DFT results

Al2TiW5 (P-4m2, tetragonal)
functional: EAM (force field)
volume per atom: 17.0 A^3/atom

Y3Zn11 (C2/m), neutral O interstitial, 28-atom cell, Y-rich
functional: DFT (r2SCAN)
E_f: -3.40 eV

Cu2AsSe2S (Cmc21), (010) surface, 11.0 Å film
functional: DFT (r2SCAN)
γ_surf: 0.11 J/m^2

PdRuZr4 (P4/mmm, tetragonal), neutral V_Ru defect, supercell of 24 atoms
functional: MS2
density of electronic states g(E) within roughly 0.4 eV on either side of the Fermi level: 0.788 states/eV per atom

HgSiTe4Tl2 (I-42m, tetragonal), neutral V_Si defect, 32-atom supercell, elemental reference states
functional: hybrid DFT (HSE06)
remark: doubtful: it includes the strain energy of another functional's geometry
E_f: 2.02 eV

AlAsGaSb (P-4m2, tetragonal)
functional: DFT (r2SCAN)
a-axis lattice constant: 4.190 Å
c lattice constant: 11.79 Å

Ca2Ru2O7 (I41/amd), P substituting for O (next to 2 Ru), 1 in 28
functional: hybrid DFT (HSE06)
remark: doubtful: the cell isn't fully relaxed
energy of substitution: 3.48 eV

CdHgSTe (I212121, orthorhombic), Al_Hg defect, on 1 of 8 sublattice sites
functional: hybrid DFT (HSE06)
calculated widest band gap in the vicinity of the Fermi level: 0.649 eV
calculated highest occupied to lowest unoccupied eigenvalue gap: 0.000 eV

Co4Fe3Pt (I4/mmm, tetragonal), neutral V_Co defect, supercell of 32 atoms
functional: DFT (PBEsol)
remark: doubtful: the result may have an error that comes from the set-up or the analysis
mean radial shift ⟨Δr⟩ of the defect's first neighbours (negative if inward): -0.039 Å

BaNb6ZnO9 (I212121), far pair
functional: DFT (PBEsol)
density of electronic states g(E) within roughly 0.4 eV on either side of the Fermi level: 0.359 states/eV per atom

Mo3Nb (Fm-3m, cubic), (110) facet, thickness t = 6.7 Å
functional: hybrid DFT (HSE06)
workfunction: 4.71 eV

NiAs-type CuSn
functional: DFT (r2SCAN)
a-axis lattice constant: 4.135 Å
c lattice constant: 5.031 Å
lab value: a = 4.198, c = 5.096 Å (NiAs type)

ordered Sn0.5Ge0.5Te (Pm, monoclinic), neutral V_Te defect (site 4 of 4), supercell of 32 atoms
functional: MS1
calculated highest occupied to lowest unoccupied eigenvalue gap: 0.000 eV

BeNaP (P-6m2, hexagonal), Al_Be defect, 12.5% Al substitution
functional: DSH
remark: doubtful
total spin magnetic moment of the cell: 0.500 Bohr magnetons
max. atomic spin moment ms: 0.020 Bohr magnetons

scheelite-type MoO4Sr, Ti_Sr defect, on 1 of 8 sublattice sites
functional: HISS
calculated widest band gap in the vicinity of the Fermi level: 3.232 eV
calculated highest occupied to lowest unoccupied eigenvalue gap: 2.519 eV
total spin magnetic moment of the cell: 2 Bohr magnetons
max. atomic spin moment ms: 1.603 Bohr magnetons

BSc3Tl (Pm-3m, cubic), neutral V_Sc defect, 35-atom supercell, elemental reference states
functional: PET-OMAD-S (machine-learned potential)
E_f: 3.70 eV

L10 MnPt, Ag_Mn defect, on 1 of 16 sublattice sites
functional: hybrid DFT (HSE06)
energy of substitution: 1.53 eV

SrCaSe3S (Aem2)
functional: DFT (r2SCAN)
volume per atom: 25.3 A^3/atom

AlGa2N2P (Imm2, orthorhombic), (100) facet, thickness t = 10.2 Å
functional: PBEsol+D3(BJ)
calculated band gap: 1.62 eV

CuPt-ordered In0.5Ga0.5Sb (R3m, rhombohedral), (11-20) facet, thickness t = 6.7 Å
functional: DFT (PBEsol)
workfunction: 4.62 eV

Ag2Cu (P-3m1, trigonal), neutral V_Cu defect (12-fold site), 36-atom supercell, Cu-rich conditions
functional: PET-OMAD-S (machine-learned potential)
E_f: 1.01 eV

KAuCl4 (P21/c)
functional: DFT (r2SCAN)
a-axis lattice constant: 8.736 Å
lattice constant b: 6.394 Å
c lattice constant: 12.23 Å
lab value: a = 8.619, b = 6.35, c = 12.169 Å (178 K, X-ray diffraction, on the paper's own axes)

Ag4S2Se3Te (Cm, monoclinic)
functional: DFT (r2SCAN)
⟨dNN⟩ for Te: 2.589 Å
⟨dNN⟩ for Se: 2.337 Å

CaGePt2Si (P4/nmm, tetragonal)
functional: vdW-DF3-opt2
density of electronic states g(E) within roughly 0.2 eV on either side of the Fermi level: 0.456 states/eV per atom

Ca2CuO3 (Immm, orthorhombic), Cl_O defect (next to 2 Cu), on 1 of 15 sublattice sites
functional: DFT (LDA)
remark: doubtful: it includes the strain energy of another functional's geometry
energy of substitution: 3.41 eV

Ag9Bi2Y (P-1, triclinic), neutral V_Ag defect (site 3 of 3), 36-atom supercell, elemental reference states
functional: MACE-MPA-0 (machine-learned potential)
E_f: 0.52 eV

W2GeSi3 (Immm)
functional: SevenNet-l3i5 (machine-learned potential)
volume per atom: 14.1 A^3/atom

LiTiFePt (F-43m), (110) surface, 8.3 Å film
functional: DFT (LDA)
remark: doubtful: it includes the strain energy of another functional's geometry
γ_surf: 2.07 J/m^2

Ag2In2S3O (Pm)
functional: DFT (PBEsol)
remark: doubtful: the cell and its end members may not have kept one structure
energy of mixing ΔE_mix (reference states: AgInO2 and AgInS2, both in space group R-3m): 26.14 meV per atom

Mg3Pd2RuSn3 (P-62m, hexagonal), Ge_Sn defect, on 1 of 9 sublattice sites
functional: DFT (r2SCAN)
energy of substitution: 0.04 eV

Sr2Pt3Zn6 (P-62m), (10-10) surface, 20.0 Å film
functional: hybrid DFT (HSE06)
calculated band gap: 0.00 eV

Ru5V7 (Cmmm, orthorhombic), (010) facet, thickness t = 6.3 Å
functional: hybrid DFT (HSE06)
density of electronic states g(E) within roughly 0.2 eV on either side of the Fermi level: 0.650 states/eV per atom